First-principles data

Calculations on Ba2LaTaO6 [R-3] (+1.6% uniaxial strain along [1-100]) with MACE-MPA-0 (machine-learned potential) (remark: doubtful: the cells may differ in a second way, such as a distortion that only some of them made, so their differences needn't come from the stated change) yield a strain energy of 0.580 meV atom⁻¹ and a uniaxial stress (tension positive) of 1.733 GPa. Calculations on CoFe2 [#164] (-3% biaxial strain parallel to (0001)) with PET-OMat-S (machine-learned potential) yield an average volume per atom of 11.0 Å³ per atom. With r²SCAN, we obtain for BeMg3SeTeS2 [Cm] a mean interatomic distance between tellurium and its 4 nearest neighbouring atoms of 2.627 angstrom and a mean interatomic distance between sulfur and its 4 nearest neighbouring atoms of 2.420 angstrom. Calculations on magnesium sulfide [#216] with vdW-DF2 yield an average volume per atom of 24.2 Å³ per atom. In experiments on MgS (Fm-3m), the volume is 17.61 Å³/atom (diffraction). Calculations on PtW [#51] with HSE06 yield a ΔE_f of -0.28 eV atom⁻¹. With vdW-DF3-opt2, we obtain for AlLaNi [#129] a density of states N(E) averaged over approximately E_F ± 0.2 eV of 0.657 states/eV per atom. Calculations on ordered In0.25Ga0.75P0.25As0.75 [#25] with SCAN yield a calculated minimum direct band gap of 0.604 eV. Calculations on Co2Fe [#15] (ε_[010] = +1.2%, uniaxial) with EAM (force field) (remark: without LO-TO splitting) yield a highest optical phonon frequency at Γ of 308 cm^-1. With GGA-PBEsol, we obtain for Br5IRb2Zr [#107] an orientationally averaged effective hole mass (harmonic average) of 0.832 m₀. With GLLB-SC, we obtain for gold(I) sulfide [#224] (ε_[111] = +0.8%, uniaxial) a calculated minimum direct band gap of 3.361 eV. Calculations on TaPt [Cmcm] (+3% biaxial strain in the (010) plane) with HSE06 yield an average volume per atom of 17.2 Å³ per atom. Calculations on FeHf2MnRu4 [#139] with PBEsol+DMFT yield a maximum long-time d-shell magnetic moment in the paramagnetic phase of 3.526 Bohr magnetons and a highest instantaneous on-site magnetic moment of the d electrons of 3.713 Bohr magnetons. With r2SCAN+rVV10, we obtain for Al2MoNb [#123] (same cell size and shape as TiNbAl2) (remark: doubtful) a mean magnitude of the group velocity on the Fermi surface of 5.184 10⁵ m/s. With HISS, we obtain for MgO3V [#63] (ε_[001] = -3%, uniaxial) (remark: without LO-TO splitting) a highest optical phonon frequency at Γ of 1043 cm^-1. With rev-vdW-DF2, we obtain for CN2Ti4 [#139] an average volume per atom of 11.0 Å³ per atom. Calculations on gallium(III) selenide [#109] with SOGGA yield an average volume per atom of 27.0 Å³ per atom. As measured, Ga2Se3 (Cc) has a volume of 24.56 Å³/atom (diffraction). With PET-OMAD-S (machine-learned potential), we obtain for AlBiGaP [#25] an incompressibility of 56 GPa. Calculations on ordered GaTeBr0.5I0.5 [#8] with r2SCAN+D3(BJ) yield an average volume per atom of 34.1 Å³ per atom. Calculations on Fe2MnNZn [#123] (+2% equibiaxial strain in (110), other strain components zero) with GGA-PBEsol yield a calculated band gap of 0.00 eV. With PBEsol+DMFT, we obtain for ordered W0.5Mo0.5O2 [#44] a maximum long-time d-shell magnetic moment in the paramagnetic phase of 0.352 Bohr magnetons, a highest instantaneous on-site magnetic moment of the d electrons of 1.683 Bohr magnetons and a mass enhancement factor of 1.250. Calculations on AuF6Mn [#148] with CHGNet 0.3.0 (machine-learned potential) yield a min. optical phonon freq. at Γ (imag. as negative) of 78.16 cm^-1. Calculations on GeHf [#225] with r2SCAN-L yield a density of states N(E) averaged over approximately E_F ± 0.2 eV of 0.229 states/eV per atom and a mean magnitude of the group velocity on the Fermi surface of 5.552 10⁵ m/s. Calculations on Sn3Ge3S2Te4 [Cm] with GGA-PBEsol yield a polycrystalline shear modulus in the Voigt-Reuss-Hill approximation of 25.31 GPa, a Young's modulus (Voigt–Reuss–Hill average) of 62.54 GPa, a ν (Hill average) of 0.235, a longitudinal wave velocity of the polycrystalline aggregate of 3.486 km/s, a S-wave velocity of the polycrystalline material of 2.051 km/s and a Debye temperature from elastic wave velocities of 227.2 K. Calculations on Lu2InBiO6 [R3] with rev-vdW-DF2 yield an orientationally averaged effective hole mass (harmonic average) of 2.820 m₀.